orthorhombic Ti2NbHfSi4 (space group No. 47) by r2SCAN meta-GGA => average volume per atom 15.6 Å³ per atom
rhombohedral GaInSc2O6 (space group No. 146), biaxially strained by +1% in the (0001) plane by MACE-MPA-0 (machine-learned potential) => E_strain 2.443 meV/atom, average in-plane stress (tensile positive) 3.269 GPa
tetragonal Tl2V3Sc3C2 (space group No. 115), biaxially strained by -0.5% in the (110) plane by DFT (PBE) => density of states N(E) averaged over approximately E_F ± 0.2 eV 0.556 states/eV per atom, spin polarization near E_F -9.67 %, largest local spin magnetic moment μ_spin 1.062 μ_B, E_strain 0.710 meV/atom, average in-plane stress (tensile positive) -1.262 GPa
tetragonal Ni6PtCo (space group No. 123) by MACE-MPA-0 (machine-learned potential) => average volume per atom 11.6 Å³ per atom
Mg5SSe2Te2 (space group Imm2) by r2SCAN meta-GGA (remark: doubtful) => harmonic mean of the directional hole effective masses 0.771 m₀
cubic Ba4Se3O (space group No. 221) by DFT (PBEsol) => bulk elastic modulus 43 GPa
monoclinic Li6S2HI (space group No. 5) by PET-OMat-S+D3(BJ) (machine-learned potential) => E_f -1.13 eV/atom
Pb2SSe (space group R-3m) by DFT (PBE) => average volume per atom 28.4 Å³ per atom
tetragonal CuAl2 (space group No. 139) by DFT (PBEsol) => wavenumber of the lowest-lying optical phonon at the Brillouin zone centre (negative if imaginary) 168.2 1/cm
FeCo2Ni (space group P4/mmm), +0.5% biaxial strain in the (100) plane by EAM (force field) => average volume per atom 11.2 Å³ per atom
cubic perovskite rubidium germanium iodide, external pressure of 0.5 GPa by CHGNet 0.3.0 (machine-learned potential) => average volume per atom 42.0 Å³ per atom; vs experimental value: RbGeI3 (Pm-3m) at ambient pressure: volume 43.07 Å³/atom (diffraction)
hexagonal Cd3Cs2N2S (space group No. 191) by revPBE (remark: doubtful: it includes the strain energy of another functional's geometry) => E_f 0.14 eV/atom